Computed values

In experiments on Co4N (Pm-3m), the ordered moment is 1.75 μB (film, for Co, 17 K, polarised neutron reflectivity at 0.5 T). Within PBEsol+SOC, Co<sub>4</sub>N (No. 221) is found to have a DOS near E<sub>F</sub> (about ±0.2 eV) of 1.373 states/eV per atom, a maximum local spin moment of 1.914 μ_B and a largest magnitude of the atomic orbital moment μ<sub>L</sub> of 0.149 μ_B.

β-CeZnPO was studied in MACE-MPA-0 (machine-learned potential), where its formation enthalpy equals -1.9 eV atom⁻¹.

Ca<sub>2</sub>Al<sub>2</sub>O<sub>5</sub> (No. 71) was studied in MACE-MPA-0 (machine-learned potential), where its wavenumber of the lowest-lying optical phonon at the Brillouin zone centre (negative if imaginary) equals -86.95 1/cm.

C6H4ClNO2 (P-1) (at 4.5 GPa) was studied in HSE06+D3, where its theoretical direct band gap equals 4.328 eV and its hole effective mass (harmonic mean over directions) equals 4.590 m_0.

CaAu<sub>4</sub>In<sub>2</sub>Sn (No. 166) was studied in HSE06, where its DOS near E<sub>F</sub> (about ±0.2 eV) equals 0.322 states/eV per atom.

Within r2SCAN, SrO<sub>2</sub> (No. 62) (external pressure of 10 GPa) (remark: doubtful) is found to have a hole effective mass (harmonic mean over directions) of 1.893 m_0.

Ca<sub>2</sub>TaZrO<sub>6</sub> (No. 146) was studied in r2SCAN, where its V/N equals 13 A^3/atom.

VS<sub>2</sub> (No. 194) (in the unit cell of NbS<sub>2</sub>) was studied in LDA, where its magnetic moment per atom equals 0.2 μ_B/atom.

Within r2SCAN, Pt<sub>2</sub>Cu<sub>3</sub>Au<sub>3</sub> (No. 6) (Pm-ordered, unlike-pair fraction 43%) is found to have a DOS near E<sub>F</sub> (about ±0.2 eV) of 0.383 states/eV per atom and an energy measured from that of the P2/m ordering with an unlike-pair fraction of 67% of 64.45 meV per atom.

WCo7 (Fm-3m) (on the lattice of WCu7) was studied in r2SCAN, where its mean distance to the closest neighbouring atom equals 2.589 Å and its average nearest-neighbor distance at the 12-coordinate Co site equals 2.589 Å.

Sc<sub>4</sub>IrPt<sub>2</sub>Zn (No. 166) was studied in PBEsol, where its formation enthalpy equals -1.0 eV atom⁻¹.

Zr<sub>3</sub>Si<sub>5</sub>C<sub>8</sub> (No. 156) was studied in r2SCAN, where its formation enthalpy equals -0.1 eV atom⁻¹.

Within r²SCAN+rVV10, VPt<sub>4</sub>SSe<sub>9</sub> (No. 156) is found to have a formation enthalpy of -0.5 eV atom⁻¹.

Measurements on unstrained BaAlGeH (P3m1) find a highest zone-centre phonon of 1250 cm⁻¹ (powder, infrared and inelastic neutron scattering). Within PBEsol, BaAlGeH (No. 156) (uniaxial [0001] strain of +0.5%) (remark: without LO-TO splitting) is found to have a maximum zone-center phonon frequency (no LO-TO splitting) of 1245 1/cm.

MnCo<sub>2</sub>Pt<sub>9</sub> (No. 123) was studied in r2SCAN, where its V/N equals 15 A^3/atom.

KO (Cmce) (+0.75% uniaxial strain along [100]) was studied in HSE06, where its electron band mass equals 1.10 m_0.

KAg<sub>3</sub>CdC<sub>6</sub>N<sub>6</sub> (No. 149) (under biaxial strain of +1% in the (0001) plane) was studied in PBE0, where its theoretical band gap E<sub>g</sub> equals 4.4 eV.

Within PET-OMat-S (machine-learned potential), Co<sub>5</sub>CuGa<sub>4</sub> (No. 123) (remark: without LO-TO splitting) is found to have a maximum zone-center phonon frequency (no LO-TO splitting) of 258 1/cm.

Within HSE06, Zn2MoO4 (C2/c) (remark: doubtful: the cell may not be fully relaxed) is found to have a theoretical band gap E<sub>g</sub> of 1.1 eV.

Within r2SCAN, Ti<sub>2</sub>NbMo<sub>5</sub> (No. 139) is found to have an a-axis lattice constant of 6.342 Å, a cell length c of 6.323 Å, a theoretical density of 8.730 g/cc and a mean distance to the closest neighbouring atom of 2.743 Å.

TaO2 (I41/a) (+4.5% shear strain between [110] and [001]) was studied in MACE-MPA-0 (machine-learned potential) (remark: without LO-TO splitting), where its maximum zone-center phonon frequency (no LO-TO splitting) equals 671 1/cm.

Within DD-RSH-CAM, LiIn<sub>5</sub>S<sub>4</sub>Se<sub>4</sub> (No. 111) is found to have a theoretical direct band gap of 2.424 eV.

In<sub>2</sub>GaAl<sub>2</sub>N<sub>5</sub> (No. 119) was studied in PET-OMAD-S (machine-learned potential) (remark: without LO-TO splitting), where its maximum zone-center phonon frequency (no LO-TO splitting) equals 728 1/cm.

HfCr4Zn3 (P4/mmm) was studied in PET-OMat-S (machine-learned potential) (remark: not the ground state), where its formation enthalpy equals 0.3 eV atom⁻¹.

Within HLE17, MoPt<sub>3</sub>Co<sub>2</sub> (No. 187) is found to have a DOS near E<sub>F</sub> (about ±0.2 eV) of 1.058 states/eV per atom, an electron spin polarization in an energy window around E<sub>F</sub> of -39.38 % and a maximum local spin moment of 1.937 μ_B.

Experimentally, unstrained UPd2Si2 (ThCr2Si2 type, I4/mmm) has an ordered moment of 2 μB (for U). Within LDA+SOC, UPd2Si2 (I4/mmm) (+3.6% biaxial strain in the (001) plane) is found to have a DOS near E<sub>F</sub> (about ±0.4 eV) of 1.403 states/eV per atom, a maximum local spin moment of 1.449 μ_B and a largest magnitude of the atomic orbital moment μ<sub>L</sub> of 2.650 μ_B.

Within HSE06+D3(BJ), LaGdH<sub>2</sub>I<sub>4</sub> (No. 12) is found to have a theoretical band gap E<sub>g</sub> of 3.5 eV.

In experiments on ZnSnP2 (chalcopyrite, I-42d), the band gap is 1.45 eV (300 K, direct, undoped). chalcopyrite ZnSnP<sub>2</sub> (under biaxial strain of +1% in the (001) plane) was studied in B3LYP, where its theoretical band gap E<sub>g</sub> equals 1.8 eV.

BaTiTe<sub>3</sub> (No. 156) was studied in PBEsol, where its wavenumber of the lowest-lying optical phonon at the Brillouin zone centre (negative if imaginary) equals 62.33 1/cm.

C<sub>4</sub>H<sub>11</sub>NO<sub>2</sub>Se (No. 31) was studied in HSE06+D3, where its V/N equals 9 A^3/atom.

Within CAM-B3LYP, CsMg<sub>4</sub>SbAs<sub>2</sub> (No. 123) is found to have a theoretical direct band gap of 4.223 eV.

famatinite-type Cu<sub>3</sub>SbSe<sub>4</sub> (under biaxial strain of -1.5% in the (110) plane) was studied in r2SCAN, where its out-of-plane strain ε<sub>⊥</sub> for the (110) orientation equals 1.460 %.